Computed values

- NH₄(HF)₃F (R3c, rhombohedral): r2SCAN+rVV10 (remark: without LO-TO splitting) highest-frequency Γ mode without LO–TO splitting 3420 cm-1
- La2YRhO6 (P21/c): r²SCAN (remark: without LO-TO splitting) highest-frequency Γ mode without LO–TO splitting 649 cm-1
- Bi₆ZnO₈(SO₄)₂ (C2, monoclinic): r²SCAN (remark: without LO-TO splitting) highest-frequency Γ mode without LO–TO splitting 1165 cm-1
- Ge₃N₄ (I4̄3d, cubic): r²SCAN (remark: without LO-TO splitting) highest-frequency Γ mode without LO–TO splitting 857 cm-1 [experiment: Ge3N4 (Fd-3m): highest zone-centre phonon = 854 cm⁻¹ (polycrystal, Raman)]